Q: What does PBE0 give for C26H8Br2F14N2O4 (space group P-1) (at 0.5 GPa)?
A: The calculated minimum direct energy gap is 3.246 eV.

Q: What does r²SCAN+D3(BJ) give for C6H18Cl4P2Si (space group P21/c) (at 2 GPa)?
A: The calculated minimum direct energy gap is 4.863 eV.

Task: estimate the SCAN0 result for C10H18Br2N4S2Sn (space group P-1) (at 1.5 GPa).
Answer: calculated minimum direct energy gap 5.484 eV

Task: estimate the DFT (LDA) result for Ca2SnO4 (space group Fddd).
Answer: calculated minimum direct energy gap 2.401 eV
Measurements on Ca2SnO4 (Pbam) find a band gap of 5.05 eV.

Task: estimate the hybrid DFT (HSE06) result for NaGaTe2 (space group P-4m2) (-0.5% biaxial strain in the (001) plane).
Answer: calculated minimum direct energy gap 1.227 eV, median ħω of optical transitions 5.374 eV, strain energy per atom 0.334 meV/atom and average in-plane normal stress (+ tensile, − compressive) -0.258 GPa

Task: estimate the DFT (r2SCAN) result for K4Li2AlGaP4 (space group I222) (at 4 GPa).
Answer: calculated minimum direct energy gap 2.377 eV

Task: estimate the HSE06@PBE result for PbSO3 (space group P21/m).
Answer: calculated minimum direct energy gap 4.363 eV

Task: estimate the HISS result for In6GaSb7 (space group R3).
Answer: calculated minimum direct energy gap 0.759 eV

Q: What does HSE06+D3 give for ZrSnPtS6 (space group P3m1) (+0.5% biaxial strain in the (0001) plane)?
A: The calculated minimum direct energy gap is 2.042 eV, the strain energy per atom is 0.586 meV/atom and the average in-plane normal stress (+ tensile, − compressive) is 0.933 GPa.

Q: What does DFT (PBEsol) give for MoO3-II (space group P21/m) (+3% uniaxial strain along [100], other dimensions held)?
A: The calculated minimum direct energy gap is 3.012 eV.
Experimentally, MoO3 (orthorhombic alpha-MoO3, Pnma) has a smallest direct gap of 3.2 eV (nanostructure, diffuse reflectance spectroscopy).

Task: estimate the hybrid DFT (HSE06) result for CuCNSe (space group P63mc) (on the lattice of CuCNS).
Answer: calculated minimum direct energy gap 3.151 eV and median ħω of optical transitions 6.600 eV

Q: What does rVV10 give for C4H9AsO4S (space group Pc)?
A: The calculated minimum direct energy gap is 3.684 eV.